How well do first-principles methods describe C2H5BrN6PbS (P21/c)?

Volume. Calculations give 12.58 Å³/atom with r2SCAN+rVV10. Measurements give 12.84 Å³/atom (293 K, diffraction).